r2SCAN meta-GGA predicts that SrMgGa in C2/m has a dip position in the reflection spectrum of 500 nm and a reflectivity at the dip of 54 %.
r2SCAN meta-GGA predicts that La4NiZn in F-43m has a PDOS(E$_F$) of lanthanum 5d orbitals per eV per atom of La of 0.95, a PDOS(E$_F$) of lanthanum 4f orbitals per eV per atom of La of 0.092, a PDOS(E$_F$) of nickel 3d orbitals per eV per atom of Ni of 0.30 and a PDOS(E$_F$) of zinc 3d orbitals per eV per atom of Zn of 0.011.
When Zn2MnSiO4(OH)2 (P21/c) is measured, the volume is 10.60 Å³/atom (diffraction). r²SCAN+U gives Zn2MnSiO4(OH)2 in P21/c an atomic volume of 10.6 Å^3/atom.
r²SCAN+U gives SrFe12O19 in P63/mmc a principal EFG component V$_{zz}$ at the Sr site of -2.46 ×10²¹ V/m², a quadrupole asymmetry parameter for strontium of 0.00, a Sr quadrupolar coupling magnitude of 18.1 MHz and a maximum strontium nuclear quadrupole resonance (NQR) frequency of 3.02 MHz.